{"compound": "MnCo3", "space_group": "I4/mmm, no. 139", "experimental value": "Co0.75Mn0.25 (alloy, Fm-3m): saturation moment per atom = 0.5 μB (magnetisation)", "method": "r²SCAN", "magnetic moment per atom [μ_B/atom]": 2.27}
{"compound": "Cs2KGa3F12", "space_group": "R-3m, no. 166", "method": "r²SCAN", "volume per atom [A^3/atom]": 16.2}
{"compound": "Zr3CoRh2", "space_group": "Cmmm, no. 65", "method": "r²SCAN", "maximum ρλ over the transport axes [×10⁻¹⁶ Ω m²]": 16.7}
{"compound": "K2ZnSb(SH)S3", "space_group": "P-1, no. 2", "method": "HSE", "calculated minimum direct energy gap [eV]": 3.79, "calculated Eg (with SOC) [eV]": 3.66, "calculated lowest direct bandgap including spin-orbit interaction [eV]": 3.76}
{"compound": "Fr2KPbF6", "space_group": "Fm-3m", "method": "r²SCAN", "highest spin moment in any atom-centred sphere [μB]": 0.17}
{"compound": "KIn4Br5", "space_group": "I4/m, no. 87", "method": "r2SCAN+rVV10", "NN In–Br separation [angstrom]": 3.19, "NN K–Br separation [angstrom]": 3.21}
{"compound": "Gd3MoO7", "space_group": "Pnma", "method": "r2SCAN+U", "shear modulus of elasticity [GPa]": 69.6, "Young modulus [GPa]": 179, "Poisson's coefficient ν": 0.29, "volumetric mass density [g/cm³]": 7.59, "bulk modulus [GPa]": 133, "universal anisotropy index A^U": 0.40}
{"compound": "EuY2Cu2Al7", "space_group": "R-3m, no. 166", "method": "r²SCAN", "formation energy from the elements [eV/atom]": -0.51}
{"compound": "Rb2BiF6", "space_group": "P21/c, no. 14", "method": "r2SCAN shifted to the HSE06 gap", "n(589 nm) at 21° from the a axis": 1.53, "real part of the refractive index for E ∥ b at 589 nm": 1.54, "n (λ = 589 nm, E at 49° to c)": 1.54}
{"compound": "La2CoRu3", "space_group": "R-3m, no. 166", "method": "r²SCAN", "remark": "elastically unstable", "volumetric mass density [g/cm³]": 9.62}
{"compound": "LaSc3Ag4", "space_group": "P4/mmm, no. 123", "method": "r²SCAN", "spectral reflectance R(λ) at 450 nm [%]": 42, "spectral reflectance R(λ) at 550 nm [%]": 40, "spectral reflectance R(λ) at 633 nm [%]": 53, "spectral reflectance R(λ) at 650 nm [%]": 54}
{"compound": "BaSrGe", "space_group": "Pnma, no. 62", "method": "r²SCAN", "b-axis electron effective mass [mₑ]": 0.087, "electron effective mass along the a axis [mₑ]": 0.40, "conduction-band effective mass along c [mₑ]": 0.49}